Computed values

In the lab, unstrained In2O3 (Ia-3) shows a volume of 12.94 Å³/atom (diffraction). Within PBEsol, bixbyite In2O3 [Ia-3] (-1.5% biaxial strain in the (111) plane) is found to have an atomic volume of 12.9 Å^3/atom. Within AM05, AuPtK5O2 [P4/mmm] is found to have an atomic volume of 27.8 Å^3/atom. In the lab, MnF3 (C2/c) shows a volume of 12.55 Å³/atom (diffraction). MnF3 [Pm-3m] was studied in r2SCAN, where its atomic volume equals 14.0 Å^3/atom. Experiment gives unstrained Ti2Sn (P63/mmc) a volume of 17.81 Å³/atom (diffraction). Within PBEsol, Ti2Sn [P63/mmc] (+1.2% biaxial strain in the (10-10) plane) is found to have an atomic volume of 18.0 Å^3/atom. Cd7S2SeTe4 [R3m] was studied in r2SCAN, where its atomic volume equals 25.1 Å^3/atom. Ga2Au2CaSr [P-3m1] (-1% uniaxial strain along [0001]) was studied in PBEsol, where its atomic volume equals 22.2 Å^3/atom. Ca2SrN2 [P-3m1] was studied in LAK, where its atomic volume equals 18.9 Å^3/atom. Within r2SCAN, cubic ScPb2TaO6 [Fm-3m] (at 12 GPa) is found to have an atomic volume of 12.7 Å^3/atom. Within HSE06, ZnHg3Se4 [Amm2] is found to have an atomic volume of 27.8 Å^3/atom. Experiment gives NiSe2 (Pa-3) a volume of 17.65 Å³/atom (diffraction). NiSe2 [Pbca] was studied in r2SCAN+rVV10, where its atomic volume equals 17.0 Å^3/atom. CaSrNaKBr6 [R3] was studied in MACE-MPA-0 (machine-learned potential), where its atomic volume equals 36.2 Å^3/atom. In experiments on FeB (Pnma), the volume is 8.23 Å³/atom (300 K, diffraction). Within LDA, FeB [P-6m2] is found to have an atomic volume of 7.8 Å^3/atom. Within r2SCAN+D3(BJ), AlLaS3 [Pm-3m] is found to have an atomic volume of 19.9 Å^3/atom. In5RuU [P4/mmm] was studied in MACE-MPA-0 (machine-learned potential) (remark: not the ground state), where its atomic volume equals 23.3 Å^3/atom. Cu5Pd [P-62m] was studied in PET-MAD-S 1.6 (machine-learned potential), where its atomic volume equals 12.1 Å^3/atom. CuMo3 [Pm-3n] was studied in PBEsol, where its atomic volume equals 14.4 Å^3/atom. Within r2SCAN, Cs2RhCl4IBr [I4mm] is found to have an atomic volume of 31.9 Å^3/atom. When unstrained C10H4N2S2 (P21/c) is measured, the volume is 12.86 Å³/atom (293 K, diffraction). Within r2SCAN+rVV10, C10H4N2S2 [P2_1/c] (+3% biaxial strain in the (010) plane) is found to have an atomic volume of 12.5 Å^3/atom. Measurements on InN (P63mc) find a volume of 15.39 Å³/atom (diffraction). Within HSE06, wurtzite InN [P63mc] is found to have an atomic volume of 15.4 Å^3/atom. Measurements on SnSrO3 (Pnma) find a volume of 13.07 Å³/atom (diffraction). Within r2SCAN, tetragonal SnSrO3 [I4/mcm] is found to have an atomic volume of 13.3 Å^3/atom. Within PET-MAD-S 1.6 (machine-learned potential), Sn3As2Se6 [P-3] is found to have an atomic volume of 28.3 Å^3/atom. Within PBEsol, PtSr2CdO5 [Immm] is found to have an atomic volume of 14.4 Å^3/atom. HfTiZr4Si4 [P4/m] was studied in HISS, where its atomic volume equals 17.9 Å^3/atom. epsilon-W2C was studied in PET-OMAD-S (machine-learned potential), where its atomic volume equals 12.4 Å^3/atom.